Calculated properties

Calculations on CoOsF₆ (R3̄) with vdW-DF2 yield a net moment of 0.4 μB/atom.

With DFT (PBEsol), we obtain for Sc₂Fe₄SiGeC₂ (Amm2) a longitudinal speed of sound in a polycrystal of 7.091 km/s, a transverse speed of sound in a polycrystal of 3.639 km/s and an elastic Debye temperature of 528.6 K.

With DFT (PBEsol), we obtain for the Ga₃AlP₃Sb (112̄0) surface (R3m) (6.0 Å film) an electron affinity of 5.0 eV.

Calculations on CsNa₂TaSe₃S (Cm) with DFT (PBEsol) yield a static permittivity of 8.

Calculations on CaZn₃RuO₆ (R3̄c) with PBEsol+DMFT yield a largest lasting moment of a d shell in the paramagnet of 1.731 μB and a largest instantaneous moment of a d shell of 2.087 μB.

With HSE06 hybrid DFT, we obtain for Li substituting for Sb in tetradymite-type Sb2SeTe2 (R-3m) (1 in 14) a theoretical widest gap near the Fermi level of 0.487 eV. In experiments on undoped Sb2SeTe2 (R-3m), the band gap is 0.34 eV (296 K, optical transmission).

Calculations on a slab cut parallel to the (100) plane of PdZrAs₂ (about 8 Å thick (on the ordered crystal's own axes), with Pt for the outermost Pd) with WC yield a theoretical band gap of 0.0 eV.

With DFT (PBEsol), we obtain for the Ta₃Nb₂VC₆ (010) surface (C2/m) (9.3 Å film) a surface energy of 3.5 J/m2.

Calculations on a neutral Na self-interstitial (Naᵢ) in Cs₂NaTlF₆ (Fm3̄m) (40-atom cell) with DFT (PBEsol) yield a theoretical gap between filled and empty levels of 0.000 eV.

With r2SCAN meta-GGA, we obtain for BaAu2SnS4 (I222) a volume of 27 Å³/atom.

With HSE06 hybrid DFT, we obtain for the MgCdZnTe₃ (010) surface (Imm2) (4.5 Å film) a theoretical smallest direct gap of 2.998 eV.

Calculations on a neutral Y self-interstitial (Yᵢ) in Y₃NiIn₃Si₂ (P31m) (27-atom cell, from the pure elements) with HSE06 hybrid DFT (remark: doubtful: it includes the strain energy of another functional's geometry) yield a defect formation energy of 4.3 eV.